| crystal | space group | case | method | remark | result | observed |
|---|---|---|---|---|---|---|
| Ag₂InN₂I | I4̄m2, #119 | +1% biaxial strain in the (001) plane | PBEsol | - | unit cell dimension a 4.300 Å; length of lattice vector c 11.30 Å; crystal density 7.718 g cm⁻³; average distance from each atom to its closest neighbor 2.351 Å; smallest first-neighbour distance of iodine 3.040 Å; longest I bond length in the first coordination shell 3.040 Å | - |
| BaCdF₄ (barium cadmium fluoride) | R3̄m, #166 | - | WC | - | mean atomic volume 16.2 A^3/atom | - |
| boron arsenide (BAs) | - | 2D sheet | HSE06@PBE | - | calculated Eg (direct) 1.184 eV | - |
| gallium phosphide (GaP) | Fm3̄m, #225 | on the lattice of InP | PBEsol | - | compression modulus 31 GPa | unstrained GaP (F-43m): bulk modulus = 88.7 GPa |
| GeSi2N4 | R3m | - | PBEsol | - | directionally averaged hole effective mass (harmonic mean) 0.837 m_e | - |
| La-Fe-Ni-Ga compound La₂FeNiGa₄ | Amm2, #38 | - | PET-OMat-S (machine-learned potential) | - | mean atomic volume 20.3 A^3/atom | - |
| HfZrCoP (hafnium zirconium cobalt phosphide) | P2₁/m, #11 | -2.25% uniaxial strain along [100] | PBE | - | mean atomic volume 16.3 A^3/atom | - |
| Mn-Fe-Ni compound MnFe₂Ni₉ | P3̄m1, #164 | - | WC | - | magnetic moment 1.19 μB per atom | - |
| Hf-Ta compound HfTa | R3̄m, #166 | - | MACE-MPA-0 (machine-learned potential) | - | total-energy difference E − E(ordered Cmmm) 17.92 meV atom⁻¹ | - |
| Sn3Si5 | P-43m | - | PBEsol | without LO-TO splitting | ω_max(Γ) 424 1/cm | - |
| Mg₃Cu₂O₅ (magnesium copper oxide) | Immm, #71 | - | PBE+D3 | - | DOS within ~0.2 eV of EF 0.509 states/eV per atom; spin polarization near EF -100 %; highest spin moment of any atom 0.654 Bohr magnetons | - |
| Zr₄Sn₂CN | P3̄m1, #164 | - | SCAN | - | DOS within ~0.2 eV of EF 0.372 states/eV per atom | - |
| ordered Zr₀.₅Ti₀.₅N | R3̄m, #166 | - | PBE | - | DOS within ~0.2 eV of EF 0.407 states/eV per atom; average Fermi velocity 6.579 10⁵ m/s; energy relative to the C2/m phase -12.27 meV atom⁻¹ | - |
| Al₃V₂As₃ (aluminum vanadium arsenide) | R32, #155 | spins alternating (10-11) planes | PBEsol | - | magnetic moment 0.00 μB per atom | - |
| Zn2SnSiO6 | P21/c | - | PBEsol | - | formation energy -1.88 eV per atom | - |
| δ′-dititanium nitride | - | +1% biaxial strain in the (100) plane | PBEsol | - | mean atomic volume 12.5 A^3/atom | unstrained Ti2N (I41/amd): volume = 12.58 Å³/atom (diffraction) |
| ordered Hf₀.₅Zr₀.₅O₂ | I4₁/a, #88 | -0.8% uniaxial strain along [001] | PBE | doubtful | directionally averaged hole effective mass (harmonic mean) 1.545 m_e | - |
| iron(II) chromate (FeCrO₄) | - | 2D sheet, +1.5% uniaxial strain in its plane, at right angles to a shortest lattice vector | PBEsol | - | magnetic moment 0.67 μB per atom | - |
| alpha-BeCl2 | Ibam | -2% biaxial strain in the (100) plane | r2SCAN+D3(BJ) | - | average electron effective mass 0.60 m_e | - |
| TiS2 | P-3m1 | +2.4% biaxial strain in the (0001) plane, other dimensions held | PBE+D3(BJ) | - | energy relative to the unstrained structure 9.787 meV atom⁻¹; mean biaxial stress (tension positive) 3.815 GPa | - |
| SrCaRu2O6 | P4/mmm | - | MACE-MPA-0 (machine-learned potential) | - | compression modulus 172 GPa | - |
| A15 Mo3Ga | Pm-3n | at 4.5 GPa | r²SCAN | - | DOS within ~0.2 eV of EF 0.431 states/eV per atom | - |
| In₃ScAl₂N₆ (indium scandium aluminum nitride) | P31m, #157 | - | HSEsol | - | calculated Eg (direct) 2.236 eV | - |
| Rb₂CrF₆ (rubidium chromium fluoride) | Fm3̄m, #225 | +3% biaxial strain in the (001) plane | PBE | - | spin polarization near EF 100 %; highest spin moment of any atom 1.881 Bohr magnetons; energy relative to the unstrained structure 2.629 meV atom⁻¹; mean biaxial stress (tension positive) 0.751 GPa | - |
| Heusler LiPd₂Ge | - | - | r²SCAN | - | elastic constant C44 71.63 GPa; isotropic Poisson ratio (VRH) 0.395 | - |
| pyrolusite (manganese dioxide) | - | - | PBEsol | not the ground state | unit cell dimension a 4.414 Å; length of lattice vector c 2.859 Å; crystal density 5.184 g cm⁻³; average distance from each atom to its closest neighbor 1.878 Å | a = 4.4, c = 2.874 Å (pyrolusite), density = 5.026 g/cm³ (pyrolusite, given as specific gravity) |
| AlGa₂P₃ (aluminum gallium phosphide) | I4̄m2, #119 | +2% biaxial strain in the (001) plane | mBJ | - | average electron effective mass 0.37 m_e | - |
| NaLiS (sodium lithium sulfide) | P6₃/mmc, #194 | - | r²SCAN | - | elastic constant C33 34.59 GPa; elastic constant C44 26.05 GPa; isotropic Poisson ratio (VRH) 0.211; aggregate compressional wave velocity VP 5.896 km s⁻¹; aggregate shear-wave velocity VS 3.568 km s⁻¹; θD from the mean sound velocity 450.6 K | - |
| Y₃In₃AlGaN₈ | Cm, #8 | +2.4% uniaxial strain along [001] | LDA | - | average electron effective mass 0.18 m_e | - |
| HfVS₄ (hafnium vanadium sulfide) | P4̄m2, #115 | - | PBE | - | magnetic moment 0.17 μB per atom | - |
| ordered Ge₀.₅Si₀.₅N | P6̄m2, #187 | - | rev-vdW-DF2 | - | mean atomic volume 11.9 A^3/atom | - |
| ordered W₀.₅Mo₀.₅N | P3m1, #156 | +1.5% biaxial strain in the (10-10) plane | r²SCAN | doubtful: the average over energy may be far from the value at the Fermi level itself, and can even change the other way | DOS within ~0.2 eV of EF 0.665 states/eV per atom | - |